Benchmark for Mg2La (Fd-3m)

### Density
| source | value | notes |
|---|---|---|
| DFT-PBEsol | 3.811 g/cm³ | calculated |
| DFT (LDA) | 3.96 g/cm³ | calculated |
| lab | 3.677 g/cm³ | - |

### Lattice constant a
| source | value | notes |
|---|---|---|
| DFT-PBEsol | 8.678 Å | calculated |
| lab | 8.81 Å | 295 K, diffraction |
| lab | 8.787 Å | diffraction |
| lab | 8.77 Å | Cu2Mg type (C15) |
| lab | 8.73 Å | C15 |

### Volume
| source | value | notes |
|---|---|---|
| DFT-HSE06 | 28.47 Å³/atom | calculated |
| PET-MAD-S 1.6 (machine-learned potential) | 28 Å³/atom | calculated |
| DFT (LDA) | 26.18 Å³/atom | calculated |
| SevenNet-l3i5 (machine-learned potential) | 28.07 Å³/atom | calculated |
| PET-OMAD-S (machine-learned potential) | 27.31 Å³/atom | calculated |
| DFT-r2SCAN | 28.21 Å³/atom | calculated |
| SCAN | 27.89 Å³/atom | calculated |
| DFT-PBEsol | 27.23 Å³/atom | calculated |
| DFT-PBE | 28.17 Å³/atom | calculated |
| lab | 28.27 Å³/atom | diffraction |